NaAuSn (Imm2); r²SCAN; volume 23.7 Å3/atom [expt.: NaAuSn (Pnma): volume 22.83 Å³/atom (diffraction)]
Y17Bi6AlO36 (P1); r²SCAN with spin-orbit coupling; r²SCAN spin-splitting energy ΔE at the VBM 8 meV; r²SCAN linear spin-splitting constant α_VBM 0.07 eV Å; Rashba contribution to the spin texture at the valence band edge (r2SCAN) 60 %; fraction of the valence-band-edge spin texture along a single axis (r2SCAN) 86 %; r2SCAN overall share of valence-band-edge spins along a single axis 85 %
Ag3SnSe4 (I-42m); r²SCAN+rVV10; elastic shear modulus 9 GPa; elastic modulus 26 GPa
Zr5Ge3(10-10) surface (P6_3/mcm); RPA, on RPBE's structures; RPA adsorption energy of CO -2.45 eV